C2 Cr3 N2 Nb1 (C2/m, monoclinic) by rMS-RPBEl → DOS near E$_F$ (about ±0.2 eV) 0.343 states/eV per atom
Hf2Zn3Al3 (Pmmm) by DFT-LDA → DOS near E$_F$ (about ±0.2 eV) 0.273 states/eV per atom
Ca1 Cu1 O2 (Cmmm, orthorhombic), uniaxial strain ∥ [001]: +1.5% by vdW-DF-cx → DOS near E$_F$ (about ±0.2 eV) 0.265 states/eV per atom
tetragonal molybdenum monoboride, at a pressure of 2 GPa by DFT-LDA → DOS near E$_F$ (about ±0.2 eV) 0.317 states/eV per atom
B1 Fe1 Y1 (P4/nmm, tetragonal), under biaxial strain of +3% in the (001) plane, other dimensions fixed by MS1 (remark: doubtful: it relaxed to a cell whose proportions differ from the given one's by over 8%) → DOS near E$_F$ (about ±0.2 eV) 0.551 states/eV per atom, spin polarization near the Fermi level -14.69 %, maximum spin magnetic moment on a single atom 1.615 μ_B, E(ε) − E(0) 24.75 meV per atom, mean in-plane normal stress in the tension-positive convention 7.640 GPa
L12 VRh$_3$, (111) biaxial strain, ε = +2.4% by DFT-LDA → DOS near E$_F$ (about ±0.2 eV) 0.616 states/eV per atom, average electron speed at the Fermi level 4.762 10⁵ m/s, E(ε) − E(0) 29.33 meV per atom, mean in-plane normal stress in the tension-positive convention 14.31 GPa
PdPt4Ni3 (I4/mmm), +0.5% biaxial strain in the (110) plane by HSE06 hybrid DFT → DOS near E$_F$ (about ±0.2 eV) 0.419 states/eV per atom, spin polarization near the Fermi level -36.80 %, maximum spin magnetic moment on a single atom 1.397 μ_B
As1 S2 Sb2 (C2/m, monoclinic), (001) biaxial strain, ε = +1.5% by DFT-LDA → DOS near E$_F$ (about ±0.2 eV) 0.019 states/eV per atom
Pd3 S1 Se4 W1 (P3m1, trigonal) by rev-vdW-DF2 → DOS near E$_F$ (about ±0.2 eV) 0.579 states/eV per atom
RuAgCo (Pmm2) by vdW-DF2 → DOS near E$_F$ (about ±0.2 eV) 1.320 states/eV per atom, spin polarization near the Fermi level -51.28 %, maximum spin magnetic moment on a single atom 1.755 μ_B
Si6 Ta1 V2 (C222, orthorhombic) by DFT-LDA → DOS near E$_F$ (about ±0.2 eV) 0.484 states/eV per atom
Se6 Ti2 W1 (C2/m, monoclinic) by r²SCAN+rVV10 → DOS near E$_F$ (about ±0.2 eV) 0.537 states/eV per atom
Sc4Ir2Zn (R-3m) by DFT-LDA → DOS near E$_F$ (about ±0.2 eV) 0.733 states/eV per atom
Co1 Cs1 O2 (Fd$\bar{3}$m, cubic) by HLE17 → DOS near E$_F$ (about ±0.2 eV) 0.287 states/eV per atom, spin polarization near the Fermi level -99.94 %, maximum spin magnetic moment on a single atom 2.827 μ_B [experimental value: Co1 Cs1 O2 (Cmce): ordered moment = 2.628 μB (for Co, 300 K, neutron powder diffraction)]
TiNbMo3Al3 (Pmm2), +1.5% shear strain between [100] and [001] by DFT (PBEsol) → DOS near E$_F$ (about ±0.2 eV) 0.670 states/eV per atom, E(ε) − E(0) 1.414 meV per atom, shear stress τ 1.944 GPa
Co1 Ru3 W1 (Cm, monoclinic) by MS1 → DOS near E$_F$ (about ±0.2 eV) 0.909 states/eV per atom
O6 Ru1 Ti2 (P312, trigonal), (0001) biaxial strain, ε = +1.5% by DFT (PBEsol) → DOS near E$_F$ (about ±0.2 eV) 0.403 states/eV per atom, spin polarization near the Fermi level -57.62 %, maximum spin magnetic moment on a single atom 1.211 μ_B, E(ε) − E(0) 4.509 meV per atom, mean in-plane normal stress in the tension-positive convention 4.964 GPa
Au1 Ru1 Ti4 (P4/mmm, tetragonal), [001] axis strained by +3.6%, remaining dimensions unchanged by r2SCAN meta-GGA → DOS near E$_F$ (about ±0.2 eV) 0.544 states/eV per atom, uniaxial stress σ (positive in tension) 6.738 GPa
Ag2GeSiTe4 (Fmm2), -2% uniaxial strain along [001] by DFT (PBEsol) → DOS near E$_F$ (about ±0.2 eV) 0.066 states/eV per atom, E(ε) − E(0) 0.834 meV per atom, uniaxial stress σ (positive in tension) -0.415 GPa
Au6 In1 Sn1 (Cmmm, orthorhombic), sheared by +2.25% between the [100] and [010] axes by DFT-LDA → DOS near E$_F$ (about ±0.2 eV) 0.330 states/eV per atom, E(ε) − E(0) 1.137 meV per atom, shear stress τ 0.899 GPa
Al2 C2 Cr1 Zr3 (P3m1, trigonal), keeping the Ta$_3$CrAl$_2$C$_2$ lattice by AM05 → DOS near E$_F$ (about ±0.2 eV) 0.534 states/eV per atom
Al1 Ba3 Ge1 Sn2 (Imm2, orthorhombic), uniaxial strain ∥ [100]: -1.5% by r2SCAN meta-GGA → DOS near E$_F$ (about ±0.2 eV) 0.481 states/eV per atom, E(ε) − E(0) 1.692 meV per atom, uniaxial stress σ (positive in tension) -0.946 GPa
Cu2 Sb1 Sn1 (P$\bar{6}$m2, hexagonal) by vdW-DF2 → DOS near E$_F$ (about ±0.2 eV) 0.444 states/eV per atom
Bi2 P2 Sc1 Ti3 (P3m1, trigonal) by r2SCAN meta-GGA → DOS near E$_F$ (about ±0.2 eV) 0.646 states/eV per atom